{"compound": "SnZnP4O12", "space_group": "P21/c", "system": "no spin", "method": "r2SCAN", "theoretical band gap [eV]": 4.26}
{"compound": "CdHf2N3", "space_group": "Pnma", "system": "(001) surface", "method": "r2SCAN", "work function [eV]": 3.12}
{"compound": "Ca3Li4P4", "space_group": "Immm", "method": "HSE06", "energy of formation [eV/atom]": -1.04}
{"compound": "zircon VLuO4 (100)", "method": "HSE06, as a correction to r2SCAN", "electron affinity by HSE06 [eV]": 4.24, "ionisation energy by HSE06 [eV]": 8.83}
{"compound": "Lu5Te7 (31-1)", "space_group": "C2/m", "method": "r2SCAN", "work function [eV]": 3.40}
{"compound": "Al2CuRh", "space_group": "Cmme", "method": "r2SCAN", "net moment [μB/atom]": 0.00}
{"compound": "Cd3MgTe4", "space_group": "Amm2", "system": "Ge on the Te site (Ge(Te))", "method": "the study of a defect (r2SCAN+rVV10, against HSE06's band edges, with one trapped carrier's self-interaction removed)", "defect's formation energy in mid-gap, under the growth that favours it [eV]": 2.05}
{"compound": "α-TiNI", "method": "r2SCAN+rVV10", "net moment [μB/atom]": 0.00}
{"compound": "Ti3Sr3O8", "space_group": "C2/m", "method": "r2SCAN", "shear modulus [GPa]": 83, "Young's modulus [GPa]": 211}
{"compound": "TaThN3", "space_group": "Pnma", "method": "HSE06", "theoretical least direct gap [eV]": 1.53}
{"compound": "Fe4Mn", "space_group": "Fmmm", "method": "r2SCAN", "net moment [μB/atom]": 0.00}
{"compound": "Sr2P2Se6", "space_group": "P21/c", "method": "r2SCAN", "density [g/cm³]": 4.31, "energy above competing phases [meV/atom]": -144, "cohesive energy [eV/atom]": 3.70}
{"compound": "2H-WS2", "space_group": "P63/mmc", "system": "N on S's site", "method": "the study of a defect (r2SCAN+rVV10, against HSE06's band edges)", "defect's formation energy in mid-gap, under the growth that favours it [eV]": 0.86}
{"compound": "Zn2Au4Dy3", "space_group": "Pnma", "method": "r2SCAN+rVV10", "density [g/cm³]": 12.91, "energy above competing phases [meV/atom]": 24, "states at Fermi level [per eV per atom]": 0.52}
{"compound": "monoclinic Li2ZrO3", "space_group": "C2/c", "method": "r2SCAN0", "theoretical least direct gap [eV]": 6.76, "theoretical band gap with spin-orbit coupling [eV]": 6.74, "density [g/cm³]": 4.25, "energy above competing phases [meV/atom]": -14, "measured": "smallest direct gap 5.5 eV (powder, UV-vis diffuse reflectance), density 4150 kg/m³ (298 K, theoretical density)"}
{"compound": "TaAgCs2S4", "space_group": "Fddd", "method": "r2SCAN", "bulk modulus [GPa]": 16}
{"compound": "Sn2InBr5", "space_group": "I4/mcm", "system": "ion: Br, by: vacancy, directions: 1", "method": "r2SCAN+rVV10 (on a learned potential's structures, which DFT didn't relax again where its forces were small, with any size correction from that potential's own relaxations)", "remark": "here with no correction for the supercell's size", "migration barrier for Br by vacancies along the easiest path [eV]": 0.411}
{"compound": "stillwellite-type BaBAsO5", "method": "r2SCAN", "bulk modulus [GPa]": 83}
{"compound": "InPt7Ca2P3 (116)", "space_group": "I-4m2", "method": "r2SCAN", "surface energy [J/m2]": 1.05}
{"compound": "BaV2(P2O7)2", "space_group": "P-1", "method": "r2SCAN+U", "shear modulus [GPa]": 43, "Young's modulus [GPa]": 104}
{"compound": "BaO4 (02-1)", "space_group": "P-1", "method": "r2SCAN", "remark": "perhaps lowered by a distortion", "surface energy [J/m2]": 0.22}
{"compound": "GaPdTm", "space_group": "Pnma", "method": "r2SCAN", "remark": "4f levels left out", "theoretical band gap [eV]": 0.00}
{"compound": "Os4Sr7O19", "space_group": "C2/m", "method": "r2SCAN", "density [g/cm³]": 7.14, "energy above competing phases [meV/atom]": -6, "cohesive energy [eV/atom]": 5.52, "states at Fermi level [per eV per atom]": 0.28}
{"compound": "CON2S2", "space_group": "P212121", "method": "r2SCAN+rVV10", "density [g/cm³]": 1.94, "energy above competing phases [meV/atom]": 551, "cohesive energy [eV/atom]": 4.19}